In4P2AsSb (Pmm2) (+0.75% uniaxial strain along [010]) was studied in PBE+D4, where its strain energy equals 0.261 meV atom⁻¹ and its applied uniaxial stress (σ > 0 for tension) equals 0.428 GPa.
Within DFT (PBEsol), rhombohedral Zr3N (zirconium nitride) (R-3c, #167) (remark: without LO-TO splitting) is found to have a top zone-centre optical mode of 517 cm^-1.
Within TPSS, tetragonal TlCu4S3 (thallium copper sulfide) (P4/mmm, #123) is found to have a calculated bandgap of 0.0 eV.
Within r2SCAN meta-GGA, monoclinic Na4CoO3 (sodium cobalt oxide) (Cc, #9) is found to have a magnetic moment of 0.0 μB/atom.
Within PET-OMat-S (machine-learned potential), orthorhombic PdAuSn8 intermetallic (C222, #21) (remark: without LO-TO splitting) is found to have a top zone-centre optical mode of 147 cm^-1.
Within r2SCAN meta-GGA, trigonal MoTi2CN2 (P-3m1, #164) (uniaxial strain ∥ [1-100]: +2.4%, transverse dimensions constant) is found to have an electronic DOS in a window of about ±0.4 eV centered on the Fermi energy of 0.402 states/eV per atom, a strain energy of 8.611 meV atom⁻¹ and an applied uniaxial stress (σ > 0 for tension) of 11.74 GPa.
trigonal ordered BiTe0.5Se0.5 (P3m1, #156) was studied in MACE-MPA-0+D3(BJ) (machine-learned potential) (remark: without LO-TO splitting), where its top zone-centre optical mode equals 167 cm^-1.
Within DFT (PBEsol), zinc-blende BP (under biaxial strain of +1.5% in the (001) plane) is found to have a strain energy of 5.998 meV atom⁻¹ and a direction-averaged in-plane stress σ_ip (positive for tension) of 5.538 GPa.
CdI2-type MgBr2 (P-3m1, #164) (under biaxial strain of -1% in the (0001) plane) was studied in PBE+D3(BJ) (remark: doubtful), where its linear birefringence (e-ray index minus o-ray index) equals -0.092.
tetragonal Sr2HfTiO6 (strontium hafnium titanium oxide) (P4/mmm, #123) (uniaxial strain ∥ [100]: -1.5%) was studied in DFT (PBE), where its CBM effective mass equals 0.61 mₑ.
tetragonal Cr3AgN (chromium silver nitride) (P-4m2, #115) was studied in rVV10, where its electronic DOS in a window of about ±0.4 eV centered on the Fermi energy equals 0.898 states/eV per atom and its max. atomic spin moment m_s equals 1.739 Bohr magnetons.
dhcp Al (initial symmetry P63/mmc) was studied in EAM (force field), where its volume per atom equals 17 A^3/atom. Measurements on Al (Fm-3m) find a volume of 16.41 Å³/atom (diffraction).
SrGaSnH (P3m1) (on the lattice of SrGaGeH) was studied in HSE06@PBE, where its calculated minimum direct band gap equals 1.848 eV.
trigonal La2YLuO6 (lanthanum yttrium lutetium oxide) (P3m1, #156) (uniaxial strain ∥ [11-20]: +1%) was studied in DFT (PBE) (remark: doubtful), where its hole effective mass m_h* harmonically averaged over directions equals 3.528 mₑ.
Within DFT (PBE), rhombohedral Sr3CaPtO6 (strontium calcium platinum oxide) (R-3c, #167) is found to have a Debye characteristic temperature from elastic data of 405.9 K.
Within DFT (PBE), cubic ordered GaAs0.25P0.75 (P-43m, #215) (uniaxial strain ∥ [110]: +2.4%, transverse dimensions constant) is found to have a mean NN distance of 2.411 Å, a smallest first-neighbour distance of arsenic of 2.462 Å and a d_max from As to its first coordination shell of 2.482 Å.
A nanosheet of In4TeSeS2 was studied in r2SCAN meta-GGA (remark: doubtful), where its conduction band minimum below the vacuum level equals 4.1 eV.
trigonal Ge4SnC3 (P3m1, #156) was studied in PET-OMat-S (machine-learned potential), where its polycrystalline shear modulus in the Voigt-Reuss-Hill approximation equals 58.50 GPa, its Hill Young's modulus E_H equals 144.6 GPa, its elastic constant C11 equals 166.6 GPa, its elastic constant C12 equals 48.18 GPa, its elastic constant C13 equals 43.59 GPa and its elastic constant C33 equals 223.9 GPa.
Within DFT (PBEsol), trigonal YScAl2O6 (yttrium scandium aluminum oxide) (P-3m1, #164) (at the lattice parameters of YLuAl2O6) (remark: without LO-TO splitting) is found to have a top zone-centre optical mode of 792 cm^-1.
Within optB88-vdW, monoclinic SnSi4C2Ge3 (Cm, #8) (uniaxial strain ∥ [001]: -1%) is found to have an electronic DOS in a window of about ±0.2 eV centered on the Fermi energy of 0.054 states/eV per atom.
Within rev-vdW-DF2, rhombohedral C (R-3m, #166) (under biaxial strain of -1% in the (0001) plane) is found to have a strain perpendicular to the (0001) plane of -0.261 %.
Within PET-OMat-S (machine-learned potential), Fe6CoPt (P4/mmm) (remark: without LO-TO splitting) is found to have a top zone-centre optical mode of 278 cm^-1.
Within PBE+D3(BJ), hexagonal NbPCl (P-6m2, #187) (P = 1.5 GPa) is found to have a relative change in volume ΔV/V_0 of -2.642 %.
tetragonal GeY2Te4 (I-4m2, #119) was studied in PET-OMat-S (machine-learned potential), where its volume per atom equals 33 A^3/atom.
trigonal Hf2WMo3N6 (hafnium tungsten molybdenum nitride) (P3m1, #156) (uniaxial strain ∥ [0001]: -0.8%) was studied in PET-OMAD-S (machine-learned potential), where its volume per atom equals 10 A^3/atom.
Within r2SCAN meta-GGA, tetragonal SnSb (tin antimonide) (P4/mmm, #123) (uniaxial strain ∥ [110]: +0.75%) is found to have an electronic DOS in a window of about ±0.2 eV centered on the Fermi energy of 0.517 states/eV per atom, a strain energy of 0.081 meV atom⁻¹ and an applied uniaxial stress (σ > 0 for tension) of 0.158 GPa.
NaSb (P21/c) was studied in r2SCAN meta-GGA, where its hole effective mass m_h* harmonically averaged over directions equals 0.691 mₑ.
monoclinic Pb4SnSSe4 (C2/m, #12) was studied in PET-OMat-S (machine-learned potential), where its volume per atom equals 29 A^3/atom.
PbSnNb2O6 (P4/mmm) was studied in MACE-MPA-0 (machine-learned potential), where its volume per atom equals 14 A^3/atom.
Within DFT (PBE), rhombohedral Mg3Y16Ni4Al intermetallic (R3m, #160) is found to have a lattice parameter a of 9.631 Å and a c-axis lattice parameter of 23.46 Å.
rhombohedral IrCu intermetallic (R-3m, #166) (initial symmetry C2/m) was studied in DFT (PBEsol), where its mean Fermi velocity ⟨v_F⟩ equals 3.788 10⁵ m/s.
Within PBE+D3(BJ), hexagonal MoNbSe2Te2 (P-6m2, #187) (P = 3 GPa) is found to have a lattice parameter a of 3.340 Å, a c-axis lattice parameter of 13.13 Å, a density ρ of 7.878 g/cm^3, a mean NN distance of 2.654 Å, a smallest first-neighbour distance of molybdenum of 2.536 Å and a d_max from Mo to its first coordination shell of 2.536 Å.